First-principles data

| Crystal | Space group | Case | Method | Remark | Calculated band gap Eg [eV] | measured |
|---|---|---|---|---|---|---|
| indium gallium selenide InGaSe₂ | Cm | - | HSEsol | - | 1.37 | - |
| hafnium tantalum vanadium carbide HfTa₂V₃C₆ | P4mm | - | DFT (LDA) | - | 0.00 | - |
| magnesium cadmium zinc sulfide MgCdZnS₃ | P3m1 | (0001) biaxial strain, ε = -2.4% | DFT (LDA) | - | 1.47 | - |
| In5As4Sb | R3m | - | HISS+SOC | - | 0.00 | - |
| Hf2NbAg | P4/mmm | - | r²SCAN-L | - | 0.00 | - |
| Cd₂Hg₂SSeTe₂ | Cmm2 | - | PBE0 | - | 1.18 | - |
| intermetallic MgNbCuNi | F4̄3m | - | HSEsol | - | 0.00 | - |
| AlGaSe5 | I-4 | - | hybrid DFT (HSE06) | - | 2.46 | - |
| PbSi3C3Sn | Pm | +2% biaxial strain in the (001) plane | r²SCAN+rVV10 | - | 0.00 | - |
| Li₂LuO₆I | R3̄ | 8 GPa | hybrid DFT (HSE06) | - | 5.13 | - |
| magnesium zinc oxide MgZn₃O₄ | Cmmm | ε_[100] = -0.8%, uniaxial | PBE0 | - | 3.87 | Mg0.25Zn0.75O (alloy, wurtzite, P63mc): band gap = 3.8 eV (film, 300 K, optical absorption) |
| Ba2Bi2O2S3 | C2/m | -0.75% biaxial strain in the (100) plane | PBEsol+D3(BJ) | - | 1.60 | - |
| intermetallic AgTi₄ | I4/mmm | - | DFT (r2SCAN) | - | 0.00 | - |
| intermetallic ZrCoZn | Cmcm | ε_[001] = -0.8%, uniaxial | hybrid DFT (HSE06) | - | 0.00 | - |
| calcium molybdenum oxide Ca₃MoO₆ | R3̄ | - | HSE12s | - | 4.37 | - |
| Zr₃MoC₂N₂ | P6̄m2 | - | r²SCAN-L | - | 0.00 | - |
| InGaAl2N4 | R-3m | - | hybrid DFT (HSE06) | - | 3.39 | - |
| LiNbSe3 | R3c | - | hybrid DFT (HSE06) | - | 1.21 | - |
| Al₂PAs | P4̄m2 | - | DFT-PBEsol | - | 1.11 | - |
| lanthanum copper zinc boride LaCu₂Zn₂B | P4/mmm | - | DFT-PBEsol | - | 0.00 | - |
| antimony selenide | P2₁/m | - | HISS | - | 0.75 | Sb2Se3 (phase not stated): band gap = 1.2 eV (direct, approximate value) |
| Zn5S3Te2 | C2 | - | DD-r²SCANH | - | 2.93 | - |
| Pb2Ge2S3Se | R-3m | - | hybrid DFT (HSE06) | - | 0.46 | - |
| SiSSe | Ima2 | at 2 GPa | HSE06+D3 | - | 3.03 | - |
| stannite CZTS | - | under uniaxial strain of +2.25% in the [100] direction, other dimensions fixed | hybrid DFT (HSE06) | - | 1.17 | - |
| Hf6PtAl2 | P-62m | -3% biaxial strain in the (11-20) plane | hybrid DFT (HSE06) | - | 0.00 | - |
| TiNbGeC | P-3m1 | - | hybrid DFT (HSE06) | - | 0.00 | - |
| intermetallic Mg₃Sc₃Rh₂ | P6̄2m | - | DFT (r2SCAN) | - | 0.00 | - |
| magnesium tin selenide MgSn₄Se₅ | R3̄m | (0001) biaxial strain, ε = -0.5% | hybrid DFT (HSE06) | - | 0.00 | - |
| strontium osmium ruthenium oxide SrOsRuO₆ | P312 | - | DFT-PBEsol | doubtful: so small a gap may close between the k-points | 0.03 | - |
| cesium potassium rhodium chloride CsK₂RhCl₆ | R3̄ | 6 GPa | hybrid DFT (HSE06) | - | 3.63 | - |
| Ti3O | R-3c | on the lattice of Zr3O | hybrid DFT (HSE06) | - | 0.00 | - |